Simulation summary

Au3Sc3S3Te2Se [Cm] by DFT-PBEsol => calculated minimum direct band gap 0.336 eV
Sc3AsS3 [Cm] by sX-LDA => calculated minimum direct band gap 2.498 eV, median energy of optical excitations 5.105 eV
scheelite-type LuVO4 [I41/a], -2.4% biaxial strain in the (110) plane by hybrid DFT (HSE06) => calculated minimum direct band gap 3.986 eV; vs lab value: unstrained LuVO4 (I41/amd): band gap 3.79 eV (normal-incidence reflectance maximum)
Ni3ZnO7 [R-3], -1% isotropic strain within the (0001) plane by hybrid DFT (HSE06) => calculated minimum direct band gap 2.704 eV, energy difference ΔE with respect to the unstrained lattice 2.619 meV per atom, direction-averaged in-plane stress σip (positive for tension) -4.009 GPa
C10H5ClO3 [P-1], P = 6 GPa by DD-r2SCANH => calculated minimum direct band gap 4.825 eV
Ag2In2STe3 [C2], at 3 GPa by HSEsol => calculated minimum direct band gap 1.082 eV
ordered In0.5Al0.5P [P3m1], constrained to the InAlAs2 lattice by SCAN => calculated minimum direct band gap 1.400 eV; vs lab value: In0.5Al0.5P (alloy, F-43m): smallest direct gap 2.69 eV (film, 5 K)
NaInSnTe4 [I-4] by hybrid DFT (HSE06) => calculated minimum direct band gap 2.197 eV, hole eff. mass (directional harmonic avg.) 1.124 m_e
WRuNiSi3 [R3m] by DFT (LDA) => calculated minimum direct band gap 0.372 eV
LiCuGa2Se2S2 [C2] by hybrid DFT (HSE06) => calculated minimum direct band gap 2.578 eV, hole eff. mass (directional harmonic avg.) 0.500 m_e
ZrSe2O6 [P-3m1] by DSH => calculated minimum direct band gap 6.807 eV
VS2H [R3m], +1% uniaxial strain along [1-100] by B1WC => calculated minimum direct band gap 3.066 eV
MgY2Te4 [R-3m] by DD-r2SCANH => calculated minimum direct band gap 2.813 eV
Hg3BeS4 [R3m] by hybrid DFT (HSE06) => calculated minimum direct band gap 0.975 eV
ZnSnO3 [P4/mbm] by r2SCANh => calculated minimum direct band gap 2.171 eV, median energy of optical excitations 8.681 eV; vs lab value: ZnSnO3 (R-3): optical gap 3.7 eV (at an unstated temperature, by optical absorption)
YAlN2 [C2/m] by DFT-PBEsol => calculated minimum direct band gap 1.605 eV